[DFT-r2SCAN] cubic LaAg₃F₁₂ (Im3̄, cubic): decomposition energy per F₂ released = 1.39 eV per molecule, relative mass loss Δm/m0 for the first F₂ release step = 2.8 %
[DFT-r2SCAN] ScCoSi2 (P63/mmc): average volume per atom = 14.2 Å³ per atom
[r2SCAN+rVV10] monoclinic KBS₂ (C2/c, monoclinic): formation energy = -0.96 eV atom⁻¹
[DFT-r2SCAN] orthorhombic HfZr₅Pt₃ (Fmmm, orthorhombic): ρ_calc = 11.14 g/cc, formation energy with respect to competing phases = 8 meV atom⁻¹, atomization energy per atom = 6.58 eV atom⁻¹, Fermi-level density of states = 0.95 per eV per atom
[PBE linear response, Monte Carlo] cubic MgMnHg₂ (Fm3̄m, cubic), transition: Curie: linear-response Curie temperature TC = 277 K
[r2SCAN+U+rVV10] tetragonal Mg₃NiO₄ (P4/mmm, tetragonal): maximum magnetic moment on an individual atom = 1.66 Bohr magnetons, volume magnetization μ0M = 0.00 T, energy of the lowest non-ferromagnetic order relative to the ferromagnetic state = -86 meV per magnetic atom
[DFT-HSE06] tetragonal Mg₄ReN₅ (I4, tetragonal): calculated band gap Eg = 2.19 eV
[DFT-r2SCAN] NaTiAs (P4/nmm): ρ_calc = 3.85 g/cc, formation energy with respect to competing phases = 99 meV atom⁻¹, atomization energy per atom = 3.60 eV atom⁻¹, Fermi-level density of states = 0.28 per eV per atom
[r2SCAN+rVV10] trigonal Li₂Cr₃V₂S₈ (P3̄m1, trigonal): average volume per atom = 16.8 Å³ per atom
[r2SCAN+rVV10] triclinic Hg₃Tc₂O₈ (P1̄, triclinic): net magnetization = 0.00 μB per atom
[DFT-r2SCAN] EuB2O3F2 (P63cm): ρ_calc = 5.46 g/cc, formation energy with respect to competing phases = 37 meV atom⁻¹, atomization energy per atom = 6.20 eV atom⁻¹
[r2SCAN+D4] hexagonal LuBr₃ (P6₃/mmc, hexagonal): net magnetization = 0.00 μB per atom
[DFT-r2SCAN] monoclinic KTcO(PO₄) (C2/c, monoclinic): maximum magnetic moment on an individual atom = 1.34 Bohr magnetons, volume magnetization μ0M = 0.00 T, energy of the lowest non-ferromagnetic order relative to the ferromagnetic state = -304 meV per magnetic atom
[r2SCAN+U] orthorhombic V₃O₅ (Cmc2₁, orthorhombic): transport spin polarization for the optimal current direction = 0.0 %, max. AM spin splitting = 0.00 eV, average altermagnetic (AM) splitting of opposite-spin bands = 0.000 eV, energy gain of the most stable altermagnetic configuration over the lowest non-altermagnetic one = -16.6 meV per magnetic atom
[DFT-r2SCAN] tetragonal K₂Nb₅O₉ (P4/mmm, tetragonal): formation energy = -2.56 eV atom⁻¹
[DFT-r2SCAN] hocartite (Ag₂FeSnS₄): net magnetization = 0.00 μB per atom
[DFT-r2SCAN] monoclinic YNiMn₂O₆ (Pc, monoclinic): average volume per atom = 10.2 Å³ per atom
[DFT-r2SCAN] trigonal SrGeTeO₆ (P312, trigonal): net magnetization = 0.00 μB per atom
[DFT-HSE06] monoclinic Sr₃TiO₅ (C2, monoclinic): calculated band gap Eg = 4.06 eV
[r2SCAN+rVV10] monoclinic CsCd₂Se₃ (C2, monoclinic): O₂ mass uptake (step 1) = 6.9 %
[DFT-r2SCAN] tetragonal MgH₂ (I4₁/amd, tetragonal): average volume per atom = 11.2 Å³ per atom [measured: MgH2 (P42/mnm): volume = 10.27 Å³/atom (diffraction)]
[r2SCAN+rVV10] Na2RuO3 (C2/m): formation energy = -1.56 eV atom⁻¹
[DFT-PBE] perovskite-type ScRh₃B: formation energy = -0.76 eV atom⁻¹
[r2SCAN+rVV10] tetragonal KYBe₄N₄ (I4/mcm, tetragonal): average volume per atom = 11.6 Å³ per atom